Compound	Symmetry	Case	Method	Remark	Atomic volume [Å^3/atom]	experiment
Ga3NO3	P63/m, no. 176	(0001) biaxial strain, ε = +0.5%	PET-OMAD-S (machine-learned potential)	-	13.2	-
MgAg2SiTe4	I-4, no. 82	-	DFT (PBEsol)	-	30.4	-
W3Ag intermetallic	P2/m, no. 10	(010) biaxial strain, ε = +1%	PET-OMAD-S (machine-learned potential)	-	16.0	-
zinc blende aluminum phosphide	-	-	DFT (PBE)	-	20.9	-
Cs4F2ICl	P4/m	-	SevenNet-l3i5 (machine-learned potential)	-	38.7	-
LiEuGa	P63mc	-	PBE+U	-	25.1	-
HfGeSi2O8	Pm, no. 6	-	PET-OMAD-S+D3(BJ) (machine-learned potential)	-	9.2	-
Cd3SeTe2	Imm2	at 2 GPa	DFT (PBEsol)	-	30.5	-
CuAu-ordered InGaP2	P-4m2	-	DFT (PBEsol)	-	22.6	-
ZrGeO4	Pmma	-	DFT (PBEsol)	-	12.4	ZrGeO4 (I41/a): volume 10.41 Å³/atom (diffraction)
Zr2Si	I4/mcm	-	DFT (PBE)	-	19.4	volume 19.29 Å³/atom (diffraction)
ZrSiC2	P63mc, no. 186	-	DFT (r2SCAN)	-	13.4	-
CaZnAsBr	R3m, no. 160	-	MACE-MPA-0 (machine-learned potential)	doubtful: it relaxed to a cell whose proportions differ from the given one's by over 8%	34.4	-
I-gold(I) bromide	I41/amd, no. 141	-	PBE+D3(BJ)	-	27.9	volume 27.85 Å³/atom (diffraction)
Ni2Zn3Si (nickel zinc silicide)	Fd-3m, no. 227	under 3 GPa	DFT (PBE)	-	12.6	-
iron phosphorus trisulfide	C2/m, no. 12	-	r2SCAN+rVV10	not the ground state	19.3	volume 19.73 Å³/atom (diffraction)